Within PET-OMAD-S (machine-learned potential), φ-In2Ag [#140] (biaxially strained by -3% in the (110) plane) (remark: without LO-TO splitting) is found to have a highest zone-center phonon frequency of 209 cm⁻¹.
monoclinic AgCNS (shear strain of +3% between the [010] and [100] directions) was studied in DFT-r2SCAN (remark: doubtful: it relaxed to a cell whose proportions differ from the given one's by over 8%; without LO-TO splitting), where its highest zone-center phonon frequency equals 2185 cm⁻¹. In experiments on unstrained AgCNS (C2/c), the highest zone-centre phonon is 2150 cm⁻¹ (powder, Raman).
GaCuBa [#129] was studied in DFT-PBEsol (remark: without LO-TO splitting), where its highest zone-center phonon frequency equals 196 cm⁻¹.
Na2FrAsSe4 [#121] was studied in r2SCAN+D3(BJ) (remark: without LO-TO splitting), where its highest zone-center phonon frequency equals 291 cm⁻¹.